Computed values

With r²SCAN, we obtain for LaBaNO (No. 160) (+1.5% biaxial strain in the (10-10) plane) a minimum optical phonon frequency ω<sub>min</sub> at the Γ point (imaginary modes negative) of 51.94 1/cm. In experiments on unstrained SnS (Pnma), the thermal conductivity is 2.42 W/(m K) (single crystal, 300 K, light flash and DSC). With GGA-PBEsol, we obtain for alpha-SnS (-2.4% biaxial strain in the (010) plane) (remark: doubtful: it relaxed to a cell whose proportions differ from the given one's by over 8%) a minimum optical phonon frequency ω<sub>min</sub> at the Γ point (imaginary modes negative) of 40.28 1/cm, a mean κ<sub>lat</sub> (T = 300 K) of 2.343 W/mK and an average lattice thermal conductivity of the isotopically pure crystal at 300 K of 2.380 W/mK. With GGA-PBEsol, we obtain for ordered Mg<sub>0.25</sub>Hg<sub>0.75</sub>S (No. 12) a minimum optical phonon frequency ω<sub>min</sub> at the Γ point (imaginary modes negative) of -58.27 1/cm. In experiments on TaAlO4 (C2/m), the thermal conductivity is 3.9 W/(m K) (polycrystal, 94.5% dense, 298 K, laser flash with DSC heat capacity). With GGA-PBEsol, we obtain for TaAlO<sub>4</sub> (No. 109) a minimum optical phonon frequency ω<sub>min</sub> at the Γ point (imaginary modes negative) of 96.69 1/cm and a κ<sub>ph</sub> ∥ c at 300 K of 9.693 W/mK. Calculations on LaAg<sub>2</sub>As<sub>2</sub> (No. 164) with SevenNet-l3i5 (machine-learned potential) yield a minimum optical phonon frequency ω<sub>min</sub> at the Γ point (imaginary modes negative) of 52.43 1/cm. With GGA-PBEsol, we obtain for SnZrO<sub>4</sub> (No. 119) (+0.8% biaxial strain in the (001) plane) a minimum optical phonon frequency ω<sub>min</sub> at the Γ point (imaginary modes negative) of 137.3 1/cm, a mean κ<sub>lat</sub> (T = 300 K) of 18.05 W/mK, a lattice thermal conductivity perpendicular to the c axis at 300 K of 21.70 W/mK, a κ<sub>ph</sub> ∥ c at 300 K of 10.74 W/mK and an average lattice thermal conductivity of the isotopically pure crystal at 300 K of 18.37 W/mK. With PET-OMat-S (machine-learned potential), we obtain for Au<sub>4</sub>Sc (No. 87) (+2.4% uniaxial strain along [110]) a minimum optical phonon frequency ω<sub>min</sub> at the Γ point (imaginary modes negative) of 65.27 1/cm. Calculations on ordered Cd<sub>0.6</sub>Zn<sub>0.4</sub>Te (No. 160) (+1.5% uniaxial strain along [11-20]) with Stillinger-Weber (force field) yield a minimum optical phonon frequency ω<sub>min</sub> at the Γ point (imaginary modes negative) of 29.05 1/cm. Calculations on AlCo<sub>2</sub>Ge<sub>2</sub> (No. 164) (+2% biaxial strain in the (0001) plane) with GGA-PBEsol yield a minimum optical phonon frequency ω<sub>min</sub> at the Γ point (imaginary modes negative) of 131.9 1/cm. With rVV10, we obtain for IrSF (No. 156) a minimum optical phonon frequency ω<sub>min</sub> at the Γ point (imaginary modes negative) of 221.9 1/cm. With GGA-PBEsol, we obtain for NiPtW (No. 129) a minimum optical phonon frequency ω<sub>min</sub> at the Γ point (imaginary modes negative) of 53.37 1/cm. Calculations on AlPtLaSi<sub>2</sub> (No. 107) with PET-OMat-S (machine-learned potential) yield a minimum optical phonon frequency ω<sub>min</sub> at the Γ point (imaginary modes negative) of 82.16 1/cm. With GGA-PBEsol, we obtain for GaRe<sub>5</sub> (No. 65) a minimum optical phonon frequency ω<sub>min</sub> at the Γ point (imaginary modes negative) of 76.02 1/cm. With GGA-PBEsol, we obtain for Zr₂Ir₂BiSb (P4̄m2) a minimum optical phonon frequency ω<sub>min</sub> at the Γ point (imaginary modes negative) of 92.70 1/cm. Calculations on Bi<sub>2</sub>CdCa<sub>2</sub> (No. 36) with GGA-PBEsol yield a minimum optical phonon frequency ω<sub>min</sub> at the Γ point (imaginary modes negative) of 35.29 1/cm. With r²SCAN, we obtain for CsClF (No. 139) a minimum optical phonon frequency ω<sub>min</sub> at the Γ point (imaginary modes negative) of 34.04 1/cm, an average ε<sub>∞</sub> of 2.629, a directionally averaged long-wavelength refractive index of 1.621 and an optical anisotropy Δn (n<sub>e</sub> − n<sub>o</sub>) of 0.400. Calculations on MgAl2S4 (P-42m) with GGA-PBEsol yield a minimum optical phonon frequency ω<sub>min</sub> at the Γ point (imaginary modes negative) of 125.5 1/cm. With MACE-MPA-0 (machine-learned potential), we obtain for ordered Mg<sub>0.5</sub>Hg<sub>0.5</sub>S<sub>0.75</sub>Se<sub>0.25</sub> (No. 160) (-2% biaxial strain in the (11-20) plane) a minimum optical phonon frequency ω<sub>min</sub> at the Γ point (imaginary modes negative) of 18.01 1/cm. With r²SCAN, we obtain for SnZr<sub>3</sub> (No. 194) a minimum optical phonon frequency ω<sub>min</sub> at the Γ point (imaginary modes negative) of 48.10 1/cm. Calculations on ordered PbS<sub>0.5</sub>Te<sub>0.5</sub> (No. 31) with rVV10 yield a minimum optical phonon frequency ω<sub>min</sub> at the Γ point (imaginary modes negative) of 23.38 1/cm. Calculations on RhRuSrP<sub>2</sub> (No. 119) with GGA-PBEsol yield a minimum optical phonon frequency ω<sub>min</sub> at the Γ point (imaginary modes negative) of 95.58 1/cm, a ρ<sub>ab</sub> (phonon-limited, 300 K) of 29.39 μΩ·cm, a c-axis electron-phonon resistivity at 300 K of 47.73 μΩ·cm, a dimensionless electron–phonon coupling λ<sub>el</sub>-ph of 0.415 and a 300 K electron mean free path of 5.843 nm. With GGA-PBEsol, we obtain for Ga<sub>4</sub>NP<sub>2</sub>Sb (No. 156) a minimum optical phonon frequency ω<sub>min</sub> at the Γ point (imaginary modes negative) of 42.02 1/cm. Calculations on SnMgPb<sub>2</sub>Te<sub>4</sub> (No. 160) (-1% biaxial strain in the (11-20) plane) with HSE yield a minimum optical phonon frequency ω<sub>min</sub> at the Γ point (imaginary modes negative) of 32.54 1/cm. Calculations on rock-salt ZrN (Fm-3m) (+6.75% shear strain between [001] and [110]) with r²SCAN yield a minimum optical phonon frequency ω<sub>min</sub> at the Γ point (imaginary modes negative) of 477.0 1/cm.